Calculated properties

Task: estimate the TPSS result for Ni4SiGe3 in Pm (+1% biaxial strain in the (001) plane).
Answer: electronic density of states near the Fermi level (within about 0.2 eV) 0.294 states/eV per atom

Q: What does vdW-DF2 give for Ba3Ti2SnO9 in No. 25 (remark: doubtful)?
A: The hole effective mass (harmonic mean over directions) is 1.401 m0.

Q: What does PET-OMAD-S (machine-learned potential) give for Ta2WSi3C6 in No. 156?
A: The volume per atom is 12.0 A^3/atom.

Task: estimate the r2SCAN+D3(BJ) result for Y2CdS4 thiospinel (+1% biaxial strain in the (001) plane, other dimensions held).
Answer: hole effective mass (harmonic mean over directions) 0.681 m0

Q: What does PET-OMat-S+D3(BJ) (machine-learned potential) give for ordered W0.25Mo0.75S2 in No. 187?
A: The C44 is 12.89 GPa and the Poisson's ratio (Voigt–Reuss–Hill average) is 0.240.

Q: What does PBEsol give for rock-salt indium(III) arsenide in No. 225 (+1.6% uniaxial strain along [110], other dimensions held)?
A: The average nearest-neighbor distance is 2.827 Å, the minimum first-shell coordination distance d_min of In is 2.827 Å and the first-shell In bond distance (max.) is 2.850 Å.

Task: estimate the vdW-DF-cx result for niobium diarsenide in No. 139.
Answer: electronic density of states near the Fermi level (within about 0.2 eV) 0.465 states/eV per atom and mean Fermi speed 8.135 10⁵ m/s

Q: What does PBE give for WMo in Cmmm (-1% biaxial strain in the (100) plane)?
A: The electronic density of states near the Fermi level (within about 0.2 eV) is 0.528 states/eV per atom, the strain energy is 5.720 meV per atom and the mean in-plane normal stress in the tension-positive convention is -5.695 GPa.

Task: estimate the LDA result for Os2P2NCl in No. 7 (-1.5% uniaxial strain along [010]).
Answer: calculated energy band gap 0.17 eV

Task: estimate the r2SCAN result for α-NaOH in Cmcm (+1.5% biaxial strain in the (001) plane).
Answer: relative change in the (001) interplanar spacing -0.556 %

Task: estimate the PET-OMat-S (machine-learned potential) result for Ga2AlN2Sb in No. 156.
Answer: lowest zone-center optical phonon frequency (negative if imaginary) 40.26 1/cm

Q: What does SevenNet-l3i5 (machine-learned potential) give for Ag2NiSn in No. 25?
A: The incompressibility is 109 GPa.

Q: What does HSE06@PBE give for In2GaAlN4 in No. 8 (+0.75% uniaxial strain along [100])?
A: The calculated direct gap Eg,dir is 1.731 eV.

Task: estimate the PBE result for Sr2BiNbO6 in No. 123.
Answer: formation enthalpy -2.24 eV atom⁻¹

Measurements on HfSe2 (1T) at ambient pressure find a band gap of 1.1 eV (indirect).
Q: What does revPBE give for hafnium(IV) selenide in No. 137 (at 1.5 GPa)?
A: The calculated energy band gap is 0.22 eV.

Task: estimate the PBE0@PBE result for YSeH in P-6m2 (+1% biaxial strain in the (0001) plane).
Answer: calculated energy band gap 2.82 eV

Q: What does PBEsol give for CoAg2Cu in No. 10 (-1.6% biaxial strain in the (010) plane)?
A: The first-shell Co bond distance (max.) is 2.707 Å.

Task: estimate the PBEsol result for cadmium(II) fluoride in No. 136 (-2.4% biaxial strain in the (001) plane) (remark: doubtful).
Answer: hole effective mass (harmonic mean over directions) 2.803 m0

In the lab, MnSn2 (I4/mcm) shows a volume of 19.94 Å³/atom (157 K, diffraction).
Task: estimate the PBE result for manganese distannide in No. 70 (remark: not the ground state).
Answer: volume per atom 20.0 A^3/atom

Q: What does PBEsol give for GeSc2Se2Te2 in No. 119 (+0.75% biaxial strain in the (001) plane)?
A: The strain energy is 1.342 meV per atom and the mean in-plane normal stress in the tension-positive convention is 1.167 GPa.

Q: What does PBEsol give for chalcopyrite MgSnAs2 in I-42d (on the lattice of CdSnAs2)?
A: The calculated direct gap Eg,dir is 0.415 eV.

Measurements on Rb2TiCl6 (Fm-3m) find a volume of 27.13 Å³/atom (diffraction).
Q: What does MACE-MPA-0 (machine-learned potential) give for vacancy-ordered double perovskite rubidium hexachlorotitanate(IV)?
A: The volume per atom is 30.2 A^3/atom.

Task: estimate the PW91 result for CoNi3Ge2Si2 in No. 6.
Answer: calculated energy band gap 0.00 eV

Q: What does WC give for CuNi4FeS8 in No. 216?
A: The electronic density of states near the Fermi level (within about 0.4 eV) is 0.569 states/eV per atom.

Task: estimate the PBEsol result for Si7C3Ge4 in Imm2 (at 5 GPa).
Answer: volume per atom 15.2 A^3/atom

As measured, unstrained Ga2O3 (α, R-3c) has a density of 6.4 g/cm³.
Task: estimate the PBEsol result for gallia in No. 60 (-2.4% biaxial strain in the (001) plane).
Answer: lattice constant a 7.189 Å, lattice constant b 4.897 Å, lattice parameter c 5.223 Å, density 6.770 g/cm³, average nearest-neighbor distance 1.926 Å and minimum first-shell coordination distance d_min of Ga 1.923 Å

Q: What does HSE03 give for LuYTa2O8 in C2?
A: The calculated energy band gap is 5.43 eV.

Q: What does PBEsol give for WSiC2 in No. 156?
A: The lowest zone-center optical phonon frequency (negative if imaginary) is 55.86 1/cm.

Task: estimate the rigid-ion Morse (force field) result for Zr2TiGeO8 in No. 8 (+2% biaxial strain in the (100) plane).
Answer: volume per atom 13.7 A^3/atom

Task: estimate the PBE+D3(BJ) result for VOF3 in Pnc2 (-1.5% biaxial strain in the (100) plane).
Answer: strain energy 1.359 meV per atom and mean in-plane normal stress in the tension-positive convention -0.402 GPa

As measured, BN (P63/mmc) has a band gap of 5.8 eV (hexagonal, 298 K).
Q: What does GW (G0W0 from PBEsol) give for h-boron nitride in No. 194 (started as P63/mmc)?
A: The calculated energy band gap is 5.11 eV.

Q: What does PBE give for TaMo3 in No. 123?
A: The electronic density of states near the Fermi level (within about 0.2 eV) is 0.496 states/eV per atom.